First-principles data

formula, symmetry, case, theory, remark, result, measured
cubic OsRhAl2, No. 225, -, optB86b-vdW, -, calculated bandgap energy 0.00 eV, -
Pb2ZrTiO6, P4mm, +1.5% uniaxial strain along [100], GGA-PBEsol, -, calculated direct band gap 1.960 eV, -
BiSbSeTe2, Cm, -3% biaxial strain in the (001) plane, PBE+D3(BJ), -, V/N 30.1 A^3/atom, -
hexagonal lutetium manganite, No. 185, -, r²SCAN, -, magnetic moment 0.00 μB/atom, -
monoclinic Ga5AlAs6, No. 8, +0.75% biaxial strain in the (001) plane, HSE06@PBE, -, calculated bandgap energy 0.92 eV, -
CdHgS2, P3m1, -, LDA (VWN), doubtful: the gap is so narrow that the bands may be crossed or inverted, calculated bandgap energy 0.06 eV, -
monoclinic Cd6Se5Te, No. 8, -, r²SCAN, -, electron effective mass m* 0.09 mₑ, -
cubic calcium titanate, No. 221, "+2% biaxial strain in the (001) plane, other dimensions held", vdW-DF-cx, -, calculated direct band gap 2.222 eV, "unstrained CaTiO3 (orthorhombic perovskite, Pnma): smallest direct gap = 3.5 eV (Gamma-Gamma, approximate)"
rhombohedral ordered AlP0.5As0.5, No. 160, "+4.5% biaxial strain in the (0001) plane, other dimensions held", GGA-PBEsol, -, E_strain 47.92 meV per atom; ⟨σ∥⟩ (tension positive) 7.197 GPa, -
Zn2SSe, P3m1, +2.4% biaxial strain in the (0001) plane, HSE06@PBE, -, calculated direct band gap 2.517 eV, -
SrZrPt2Bi2, R3m, +2.25% biaxial strain in the (0001) plane, GGA-PBE, -, E_strain 9.880 meV per atom; ⟨σ∥⟩ (tension positive) 2.755 GPa, -
tetragonal NbZrCrN3, No. 107, -, GGA-PBE, -, V/N 10.9 A^3/atom, -
monoclinic CrPtO2, No. 12, -2% biaxial strain in the (010) plane, GGA-PBEsol, "doubtful: the average over energy may be far from the value at the Fermi level itself, and can even change the other way", density of states N(E) averaged over approximately EF ± 0.4 eV 0.159 states/eV per atom, -
cubic WS2 (tungsten disulfide), No. 205, at 3 GPa, rev-vdW-DF2, -, density of states N(E) averaged over approximately EF ± 0.4 eV 1.014 states/eV per atom; H − H(R3m) 644.0 meV per atom, -
rock-salt PbSe, Fm-3m, -, GGA-PBEsol, -, V/N 28.4 A^3/atom, volume = 28.71 Å³/atom (diffraction)
rhombohedral AgCu7O4, No. 166, -, HSE06+D3(BJ), -, calculated direct band gap 1.944 eV, -